Simulation summary

* orthorhombic tantalum oxide trifluoride (TaOF3) (space group Cmcm, #63): HSE06 calculated least direct gap 4.86 eV
* orthorhombic magnesium hydroxide fluoride (Mg(OH)F) (space group Pnma, #62): PBE calculated least direct gap 4.75 eV
* cubic Cs2TlSbCl6 (space group Fm-3m, #225): HSE06 calculated least direct gap 1.84 eV
* Ba2PdO2Cl2 (space group I4/mmm): HSE06 calculated least direct gap 1.56 eV, density 5.54 g/cm³
* monoclinic Y2ICl2 (space group C2/m, #12): HSE06 calculated least direct gap 1.21 eV
* monoclinic Te2O2F4 (space group P2_1/c, #14): HSE06 calculated least direct gap 5.25 eV
* tetragonal CsCd4P3 (space group P4/mmm, #123): HSE06 calculated least direct gap 1.19 eV
* Sr2ZnUO6 (space group P21/c): r²SCAN calculated least direct gap 1.98 eV
* RbTaSe3 (space group P63mc): HSE06 calculated least direct gap 0.25 eV, calculated band gap with spin-orbit coupling 0.30 eV
* LiNbO3-type zinc tin trioxide: HSE06 calculated least direct gap 3.15 eV; vs measured: band gap = 3.4 eV
* HgCd2O3 (space group C2): HSE06 calculated least direct gap 1.32 eV
* Mn2SeO6 (space group P312): r2SCAN+U calculated least direct gap 1.74 eV
* triclinic Na3Fe5O8 (space group P1, #1): r²SCAN calculated least direct gap 0.42 eV
* trigonal LaOsTcO6 (space group P-31c, #163): r²SCAN calculated least direct gap 1.43 eV
* hexagonal TlNiCl3 (space group P6_3/mmc, #194): PBE calculated least direct gap 1.38 eV
* rhombohedral Ni2FeSbO6 (space group R3, #146): HSE06 calculated least direct gap 3.53 eV, density 6.20 g/cm³
* orthorhombic BaSiN2 (space group I222, #23): HSE06 calculated least direct gap 2.94 eV, density 4.27 g/cm³; vs measured: BaSiN2 (Cmce): optical gap = 4.1 eV (roughly, at an unstated temperature)
* BeInI4 (space group P222): HSE06 calculated least direct gap 3.01 eV
* Li2Mg2Mn3As4 (space group I-42m): HSE06 calculated least direct gap 1.75 eV
* A-type dipraseodymium trioxide: HSE06 (remark: 4f levels left out) calculated least direct gap 5.53 eV
* hexagonal KBeNbO4 (space group P6_3, #173): HSE06 calculated least direct gap 6.15 eV
* tetragonal AgIn5Po8 (space group P-42m, #111): HSE06 calculated least direct gap 0.36 eV
* Ra9Pr4W11O48 (space group P1), no spin: r²SCAN (remark: 4f levels left out) calculated least direct gap 3.92 eV
* orthorhombic BaMnSb2 (space group Imm2, #44): r2SCAN+rVV10 calculated least direct gap 0.42 eV